Computed values

- AlC₄W₂Zr in C2/m: GGA-PBEsol atomic volume 10.6 Å^3/atom
- Ag₅Cu₃ in Amm2, -0.8% uniaxial strain along [010]: GGA-PBEsol atomic volume 14.7 Å^3/atom
- CSe2 in P42/mnm: PET-OMat-S+D3(BJ) (machine-learned potential) atomic volume 30.0 Å^3/atom
- Pd2Si in P-62m, +2% biaxial strain in the (10-10) plane: HISS atomic volume 14.0 Å^3/atom [measured: unstrained Pd2Si (P-62m): volume = 13.94 Å³/atom (diffraction)]